Calculated properties

Q: What does GGA-PBEsol give for PdTeSe (space group P3m1, No. 156)?
A: The electronic density of states near the Fermi level (within about 0.4 eV) is 0.439 states/eV per atom.

Q: What does GGA-PBE give for body-centered cubic molybdenum?
A: The electronic density of states near the Fermi level (within about 0.4 eV) is 0.640 states/eV per atom, the intraband plasma frequency ωp (isotropic average) is 8.814 eV and the orientation-averaged ρλ product is 5.875 10⁻¹⁶ Ω m².
Measurements on Mo (Im-3m) find a plasma energy of 5.78 eV (from infrared Drude fit, optical). Measurements on Mo (Im-3m) find a product of resistivity and mean free path of 7.7 10⁻¹⁶ Ω m² (film, 295 K, by Fuchs' model, Fuchs-Sondheimer fit of resistivity against thickness).

Q: What does rev-vdW-DF2 give for a neutral Te vacancy in NiTeSe (space group P3m1) (27-atom cell)?
A: The electronic density of states near the Fermi level (within about 0.4 eV) is 0.581 states/eV per atom.

Task: estimate the rSCAN result for a neutral Al vacancy (next to 3 Al, 1 Ga and 8 Ti) in Ti4GaAl3 (space group Cmmm) (32-atom cell).
Answer: electronic density of states near the Fermi level (within about 0.4 eV) 0.792 states/eV per atom

Q: What does GGA-PBE give for nickel monoaluminide (NiAl) (space group Cmmm, No. 65) ((110) biaxial strain, ε∥ = -2%)?
A: The electronic density of states near the Fermi level (within about 0.4 eV) is 0.426 states/eV per atom.

Task: estimate the AM05 result for PtNiSi2 (space group Pm).
Answer: electronic density of states near the Fermi level (within about 0.4 eV) 0.286 states/eV per atom

Q: What does vdW-DF give for a neutral N vacancy (next to 6 Mo) in WMo3N4 (space group P-6m2) (32-atom cell)?
A: The electronic density of states near the Fermi level (within about 0.4 eV) is 0.414 states/eV per atom.

Q: What does GGA-PBE give for a F-on-N substitution (FN) (site 5 of 6) in Mo7CrN8 (space group Cm, No. 8) (on 1 of 16 sublattice sites)?
A: The electronic density of states near the Fermi level (within about 0.4 eV) is 0.425 states/eV per atom, the spin polarization around the Fermi energy is -1.02 %, the net spin magnetization integrated over the cell is 0.580 Bohr magnetons and the maximum local spin moment is 0.732 Bohr magnetons.

Q: What does LDA give for Ti3Se4 (space group P6_3/m, No. 176)?
A: The electronic density of states near the Fermi level (within about 0.4 eV) is 0.620 states/eV per atom.

Q: What does r²SCAN give for a Zn-on-Pd substitution (ZnPd) in IrPdSi2 (space group Pmn2_1, No. 31) (25% Zn-doped)?
A: The electronic density of states near the Fermi level (within about 0.4 eV) is 0.271 states/eV per atom.

Task: estimate the RPBE result for Fe3InC (space group Pm-3m, No. 221).
Answer: electronic density of states near the Fermi level (within about 0.4 eV) 0.942 states/eV per atom, spin polarization around the Fermi energy -31.03 % and maximum local spin moment 1.271 Bohr magnetons

Q: What does r²SCAN give for MnFePtNi9 (space group P4mm, No. 99)?
A: The electronic density of states near the Fermi level (within about 0.4 eV) is 0.839 states/eV per atom, the spin polarization around the Fermi energy is -57.95 % and the maximum local spin moment is 3.700 Bohr magnetons.

Q: What does GGA-PBE give for neutral Al on the Hf site (AlHf) in hafnium trialuminide (HfAl3) (space group C2/m, No. 12) (32-atom supercell)?
A: The electronic density of states near the Fermi level (within about 0.4 eV) is 0.306 states/eV per atom.

Task: estimate the AM05 result for fluorite-type CoSi2 (space group Fm-3m).
Answer: electronic density of states near the Fermi level (within about 0.4 eV) 0.367 states/eV per atom

Q: What does LDA (VWN) give for a P-on-C substitution (PC) (site 5 of 5) in Hf5Nb3C8 (space group P4/mmm, No. 123) (12.5% P-doped)?
A: The electronic density of states near the Fermi level (within about 0.4 eV) is 0.277 states/eV per atom.

Task: estimate the GGA-PBE result for In6As2Sb3P (space group Cm, No. 8).
Answer: electronic density of states near the Fermi level (within about 0.4 eV) 0.386 states/eV per atom

Task: estimate the GGA-PBEsol result for selenium (Se) (space group Pm-3m, No. 221).
Answer: electronic density of states near the Fermi level (within about 0.4 eV) 0.503 states/eV per atom

Q: What does GGA-PBE give for Au substituting for Mg (site 7 of 7) in Mg14ZnGa (space group Amm2) (1 in 28)?
A: The electronic density of states near the Fermi level (within about 0.4 eV) is 0.390 states/eV per atom.

Q: What does r²SCAN+rVV10 give for neutral Se on the Sn site (SeSn) in SnPt2Se6 (space group P-3m1, No. 164) (36-atom supercell)?
A: The electronic density of states near the Fermi level (within about 0.4 eV) is 0.158 states/eV per atom.

Q: What does GGA-PBEsol give for a Ta-on-W substitution (TaW) in WMo3C4 (space group Imm2, No. 44) (on 1 of 4 sublattice sites)?
A: The electronic density of states near the Fermi level (within about 0.4 eV) is 0.236 states/eV per atom.

Q: What does optB88-vdW give for a neutral Ni interstitial (Ni_{i}) in Ti6Ni7Ga16 (space group Fm-3m, No. 225) (29-atom supercell)?
A: The electronic density of states near the Fermi level (within about 0.4 eV) is 0.459 states/eV per atom.

Task: estimate the GGA-PBE result for HfTi4Se10 (space group P-3m1, No. 164).
Answer: electronic density of states near the Fermi level (within about 0.4 eV) 0.290 states/eV per atom

Q: What does PW91 give for Cd substituting for In (3-fold site) in In2NAs (space group R3m) (under -2% of biaxial strain in the (0001) plane (on the ordered crystal's own axes), 25% Cd)?
A: The electronic density of states near the Fermi level (within about 0.4 eV) is 0.262 states/eV per atom.

Q: What does optB86b-vdW give for Ge substituting for Al in WOs2Al (space group Fm-3m) (1 in 8) (remark: doubtful)?
A: The electronic density of states near the Fermi level (within about 0.4 eV) is 0.607 states/eV per atom.